First-principles data

a (100)-oriented SiSn surface (Pmma) (film thickness: 16.6 Å, termination: H) was studied in r2SCAN meta-GGA, where its electron affinity equals 3.69 eV. Within PET-OMAD-S (machine-learned potential), the (010) surface of ZrTiO4 (P21212) (12.8 Å film) is found to have a surface energy of 1.21 J/m². KInTe₂ (I4/mcm) was studied in r2SCAN meta-GGA, where its average volume per atom equals 35.2 Å³ per atom. In experiments on KInTe2 (I4/mcm), the volume is 33.53 Å³/atom (diffraction). GeBi2Te4 (R-3m) was studied in rVV10, where its CBM effective mass equals 0.12 m_0.